Calculated properties

We ran r2SCAN on rhombohedral CaCN₂ (calcium carbodiimide) (R3̄m, #166) and found that its lattice parameter a is 3.689 Å, its cell length c is 14.83 Å, its mass density is 2.283 g/cc, its nearest-neighbor distance averaged over all atoms is 1.539 Å and its avg. distance from Ca to its 6 NNs is 2.465 Å. In the lab, it shows a = 3.701, c = 14.714 Å (diffraction) and a density of 2.29 g/cm³ (hexagonal, 298 K).
We ran TASK on tetragonal ordered In₀.₅Ga₀.₂₅Al₀.₂₅As (I4̄2m, #121) (in the In₂GaAlSb₄ lattice) and found that its calculated bandgap is 0.0 eV.
When orthorhombic B₂NP (Pmc2₁, #26) is calculated with PBEsol (remark: doubtful), the total (electronic + ionic) dielectric constant is 11.
When rhombohedral ordered In₀.₈Ga₀.₂P₀.₂Sb₀.₈ (R3m, #160) is calculated with HSE06, the density of electronic states g(E) within roughly 0.2 eV on either side of the Fermi level is 0.045 states/eV per atom.
We ran SCAN on trigonal SrAg₂O₂ (P3̄m1, #164) and found that its mean atomic volume is 16 Å³/atom.
We ran HISS on tetragonal Na₂HgSiSe₄ (I4̄2m, #121) and found that its calculated bandgap is 2.0 eV.
When chalcopyrite CdGeP2 (I-42d) is calculated with r2SCAN, the lowest zone-center optical phonon frequency (negative if imaginary) is 64.74 cm^-1.
When rhombohedral Ra₂LaSbO₆ (R3̄, #148) (uniaxial strain ε = -0.75% along [112̄0]) is calculated with PBEsol, the calculated bandgap is 3.9 eV.
When tetragonal RhNiCd₂ (P4/mmm, #123) is calculated with r2SCAN (remark: without LO-TO splitting), the highest-frequency Γ mode without LO–TO splitting is 223 cm^-1.
We ran PBEsol on cubic MgTiRhAl (F4̄3m, #216) and found that its enthalpy of formation is -0.6 eV per atom.
We ran PBEsol on InAl4As4Sb (R3m) and found that its lowest zone-center optical phonon frequency (negative if imaginary) is 35.21 cm^-1.
We ran r2SCAN on monoclinic Cu₂CdGeSSe₃ (Cm, #8) (at 4 gigapascals) and found that its longest S bond length in the first coordination shell is 2.524 Å and its volumetric change is -5.149 %.
When Cs2PdS2 (Immm) is calculated with PBEsol (remark: doubtful), the average electron effective mass is 1.11 m_0.
We ran r2SCAN on triclinic ordered Mg₀.₅Zn₀.₅Se₀.₅S₀.₅ (P1, #1) and found that its total (electronic + ionic) dielectric constant is 9.
When cubic SrPdZn₄ (F4̄3m, #216) is calculated with PBEsol, the lowest zone-center optical phonon frequency (negative if imaginary) is 72.21 cm^-1.
We ran PBEsol on tetragonal PdAu₃Zn₄ (P4/mmm, #123) and found that its calculated bandgap is 0.0 eV.